Calculated properties

We ran PET-OMat-S (machine-learned potential) on sodium-site magnesium (MgNa) in sodium hydride (NaH) (space group Fm3̄m) (1 in 16) and found that its substitution energy is 0.96 eV. We ran DFT-PBEsol on a two-dimensional structure of BiSbSe₂Te (space group R3m) (1 layer) and found that its calculated smallest direct gap is 1.191 eV. Experimentally, bulk BiSbSe2Te (tetradymite solid solution, R-3m) has a band gap of 0.3 eV (77 K, scanning tunneling spectroscopy). When a neutral thorium-on-platinum antisite (ThPt) (4-fold site) in ThPt₂Si₂ (space group P4/nmm) (30-atom cell, from the pure elements) is calculated with DFT-r2SCAN, the formation energy is 4.24 eV. We ran DFT-PBE on the (001) face of MgHf₂O₅ (space group Cmcm) (10.4 Å film) and found that its electron affinity is 1.69 eV. When arsenic-site phosphorus (PAs) (next to 6 Zr) in HfZrAs₂ (space group P6̄m2) (1 in 16) is calculated with MACE-MPA-0 (machine-learned potential), the substitution energy is -0.22 eV. When the (010) face of HZO (HfZrO₄) (space group P2₁/m) (3.6 Å film) is calculated with DFT-PBEsol, the ionization energy is 6.13 eV. We ran PBE+D3 on In₅GaP₅Sb (space group P3m1) and found that its formation energy is -0.20 eV/atom. When InAlAs2 (space group Cm) is calculated with DFT-PBEsol, the hole mass (harmonic mean over directions) is 0.130 m_e. We ran DFT-PBEsol on Sn3SiS4Se4 (space group P1) and found that its volume is 27.8 Å³/atom. When the (001) face of silver (Ag) (4.0 Å film) is calculated with DFT (LDA), the mean distance to the nearest neighbour is 2.772 Å, the distance between the film's outermost nuclei is 1.919 Å and the shortest distance between two atoms is 2.772 Å. We ran rev-vdW-DF2 on Sb substituting for S (next to 3 Ta) in TaMoS4 (space group P-6m2) (1 in 16) and found that its lattice constant a is 3.218 Å, its lattice constant c is 12.72 Å, its mean distance from the doped site to its 3 nearest neighbours is 2.933 Å and its change in volume per atom is 2.010 %. When a sheet of BiSbTe3 (space group P2/m) (2 layers) is calculated with optB88-vdW, the calculated band gap is 0.46 eV. When ScSbSeTe₂ (space group R3m) (under -1% of biaxial strain in the (0001) plane (on the ordered crystal's own axes)) is calculated with DFT (LDA) (remark: doubtful), the density of states within about 0.4 eV of the Fermi level is 0.079 states/eV per atom. We ran r2SCAN+D3(BJ)-ATM+SOC on sulfur-site arsenic (AsS) in 2H-molybdenum disulfide (under +0.75% of biaxial strain in the (0001) plane, 1 in 16) and found that its calculated widest gap near the Fermi level is 0.596 eV and its calculated gap between filled and empty levels is 0.000 eV. We ran DFT-PBE on InGa3PBiSb2 (space group Cm) and found that its density is 5.620 g/cm³, its mean distance to the nearest neighbour is 2.587 Å, its lattice constant a is 8.793 Å, its lattice constant b is 8.783 Å, its lattice constant c is 6.179 Å and its β of the conventional cell is 90.41 °. We ran DFT (LDA) on tin-site bismuth (BiSn) in SnSi₅Ge₆ (space group P3m1) (1 in 4) (remark: doubtful: it includes the strain energy of another functional's geometry) and found that its substitution energy is 0.88 eV. When nickel monoaluminide (NiAl) (space group R3̄m) is calculated with DFT-PBEsol, the lattice constant a is 2.702 Å, the lattice constant c is 11.61 Å, the density is 5.815 g/cm³, the mean distance to the nearest neighbour is 2.485 Å and the shortest distance between two atoms is 2.485 Å. In the lab, NiAl (Pm-3m) shows a density of 5.86 g/cm³. When the (100) surface of GeSi5 (space group Imm2) (7.8 Å film, hydrogen-capped) is calculated with GLLB-SC, the calculated band gap is 1.93 eV. When the (112̄0) face of CaFCl (space group P6₃/mmc) (3.9 Å film) is calculated with r2SCAN+rVV10, the surface energy is 0.53 J/m2. When a neutral Br vacancy (2-fold site) in BiVP2Br2 (space group Pm) (24-atom cell) is calculated with PBE+D3(BJ), the mean outward shift of the defect site's first shell of neighbours is 0.272 Å and the largest shift of a host atom is 0.436 Å. When the (11-20) surface of Al2PSb (space group R3m) (6.2 Å film) is calculated with SCAN, the work function is 5.26 eV. We ran DFT (LDA) on a two-dimensional structure of Sn₃Se₂S₄ (space group P1̄) (2 layers) and found that its electron affinity is 5.44 eV. We ran DFT-r2SCAN on TaMoCN (space group P6̄m2) and found that its lattice constant a is 2.942 Å, its lattice constant c is 11.48 Å, its density is 11.69 g/cm³, its mean distance to the nearest neighbour is 2.195 Å and its shortest distance between two atoms is 2.176 Å. We ran DFT-PBE on w-BN (space group P63mc) and found that its formation energy is -1.16 eV/atom. In the lab, it shows a formation enthalpy of -262 kJ/mol (w-BN (wurtzitic), 298 K, derived from measured w-BN to h-BN transformation enthalpy, differential scanning calorimetry). When a two-dimensional structure of AuBiAsCl (space group R3m) (2 layers) is calculated with vdW-DF-C09, the density of states within about 0.2 eV of the Fermi level is 0.649 states/eV per atom. We ran DFT-PBEsol on a neutral vacant gold site (VAu) in AuZn (space group P6₃/mmc) (32-atom cell, Au-rich) and found that its formation energy is 1.19 eV. When germanium (Ge) (space group Ia3̄) is calculated with DFT (LDA), the density of states within about 0.2 eV of the Fermi level is 0.187 states/eV per atom. We ran MACE-MPA-0 (machine-learned potential) on BeZn₅O₆ (space group P31m) and found that its transverse speed of sound in a polycrystal is 3.075 km/s and its elastic Debye temperature is 457.1 K. When a two-dimensional structure of WMo₂S₄TeSe is calculated with DFT-HSE06 (remark: doubtful), the electron affinity is 3.39 eV. When the (001) face of magnesium oxide (MgO) (space group Pm3̄n) (3.8 Å film) is calculated with rigid-ion Morse (force field), the surface energy is 1.60 J/m2. Experiment gives MgO (rock-salt, Fm-3m) a surface energy of 1.2 J/m² ((001) face). When a neutral tellurium-on-germanium antisite (TeGe) in a sheet of GST124 (GeSb₂Te₄) (28-atom cell, from the pure elements) is calculated with optB86b-vdW (remark: doubtful: it includes the strain energy of another functional's geometry), the formation energy is 0.82 eV. We ran r2SCAN+D3(BJ) on a two-dimensional structure of HfPt₃S₃Se₅ (space group Pm) (2 layers) (remark: doubtful) and found that its electron affinity is 4.93 eV.